Within MS2, Cu2BiInSe4 in I-42m is found to have a cell volume per atom of 25.9 Å³/atom.
Experimentally, Sb (Fm-3m) has a volume of 24.49 Å³/atom (diffraction). cubic elemental antimony in #225 was studied in r2SCAN meta-GGA, where its cell volume per atom equals 27.2 Å³/atom.
tetragonal Ta3TiO8 in #121 was studied in HSE06 hybrid DFT, where its cell volume per atom equals 10.4 Å³/atom.
monoclinic Ti2CN in #12 (-1.5% strain applied along the [100] axis) was studied in r2SCAN meta-GGA, where its cell volume per atom equals 9.7 Å³/atom.